Crystal	Symmetry	Theory	Result	experiment
Cu3Au-type TiIr$_3$	-	DFT-r2SCAN	lattice parameter a 3.851 Å; crystallographic density D$_x$ 18.16 g/cc; nearest-neighbor distance averaged over all atoms 2.723 Å; shortest Ir nearest-neighbour distance 2.723 Å; maximum first-shell Ir–neighbour separation r$_{max}$ 2.723 Å	a = 3.858 Å (diffraction)
MnC18N5H16O4	P-1	r2SCAN+rVV10	lattice parameter a 6.195 Å; unit-cell edge length b 6.487 Å; c lattice constant 11.76 Å; crystallographic density D$_x$ 1.700 g/cc; nearest-neighbor distance averaged over all atoms 1.175 Å; shortest O nearest-neighbour distance 1.309 Å	-